Compound; Space group; System; experiment; Theory; Result
ferroelectric lithium niobate; -; -; static permittivity 28 (single crystal, along polar axis); r2SCAN+D3; static dielectric constant 34
magnetite (Fe3O4); Fd-3m; -; longitudinal speed of sound 7.38 km/s (298 K), transverse speed of sound 3407 m/s (magnetite, inverse spinel, single crystal, isotropic average from single-crystal constants, GHz ultrasonic interferometry), Debye temperature 334 K (300 to 800 K, effective value for Fe on tetrahedral A site only, from recoil-free fraction, Mössbauer line areas); DFT (LDA); "longitudinal speed of sound 6.34 km/s; transverse speed of sound 3.06 km/s; Debye temperature 482 K"
bismuth tantalate; Pnna; -; -; DFT-r2SCAN; formation energy -2.4 eV/atom
hcp cadmium; P6₃/mmc; -; longitudinal speed of sound 2780 m/s (293 K), transverse speed of sound 1.5 km/s (293 K, isotropic solid), Debye temperature 209 K (calorimetric, low-temperature limit); revPBE; "longitudinal speed of sound 2.47 km/s; transverse speed of sound 1.14 km/s; Debye temperature 131 K"
Sr₄V₂O₄(Se₂O₅)(SeO₃)₄; Fdd2; at the r2SCAN geometry; band gap 2.66 eV (powder, UV-vis diffuse reflectance); DFT-HSE06; computed least direct gap 4.15 eV
Ni₂ZrAl; Fm3̄m; -; -; HSE06+D3; net magnetic moment 0.2 μB/atom
PrNi; Cmcm; -; formation enthalpy -56.2 kJ/mol (CrB type); vdW-DF2; formation energy -0.5 eV/atom
gold(III) chloride; P2₁/c; -; volume 26.81 Å³/atom (diffraction); HSE06+D3; volume 26 Å³/atom
Cs2CdSn3Se8; P212121; -; volume 33.44 Å³/atom (293 K, diffraction); DFT-r2SCAN; volume 35 Å³/atom
YGa; Cmcm; -; -; DFT-r2SCAN; net magnetic moment 0.1 μB/atom
antiferroelectric potassium cyanide; -; -; -; DFT (LDA); volume 20 Å³/atom
orthorhombic europium(III) fluoride; -; -; a = 6.623, b = 7.018, c = 4.396 Å (293 K, X-ray diffraction, on the paper's own axes); HSEsol; "lattice constant a 6.579 Å; lattice constant b 6.957 Å; lattice constant c 4.334 Å"